vdW-DF run on GaLuH₄F₂ in I4/mmm finished: calculated lowest direct bandgap = 3.191 eV
TASK run on Pb₃SeTe₂ in Cmmm finished: calculated band gap E_g = 0.00 eV
r²SCAN run on CoTa₈ in I4/mmm finished: cell length a = 9.632 angstrom, c-axis lattice parameter = 3.319 angstrom, mass density = 16.25 g/cc, nearest-neighbor distance averaged over all atoms = 2.775 angstrom, shortest Co–neighbor distance in the first coordination shell = 2.756 angstrom, maximum first-shell Co–neighbour separation r_max = 2.756 angstrom
r2SCAN+D3(BJ) run on C5H4N2O3S2 in P-1 finished: average volume per atom = 10.8 A^3/atom [lab value: volume = 11.38 Å³/atom (293 K, diffraction)]
PBEsol run on TiPtNiGa in F-43m finished: formation enthalpy = -0.69 eV per atom
HSE06 run on Cd₂PbSe₃ in C2/c (remark: doubtful: it includes the strain energy of another functional's geometry) finished: formation enthalpy = -0.60 eV per atom
PBEsol run on InGeTe₃ in P2₁/m finished: average DOS within approximately ±0.2 eV of the Fermi level = 0.359 states/eV per atom
HSE06 run on Al₄ZnAs₄Te in R3m finished: calculated lowest direct bandgap = 2.160 eV, G_Hill = 39.36 GPa, modulus of elasticity (Hill average) = 99.30 GPa, elastic stiffness constant C11 = 129.7 GPa, elastic stiffness constant C12 = 42.95 GPa, elastic stiffness constant C13 = 35.32 GPa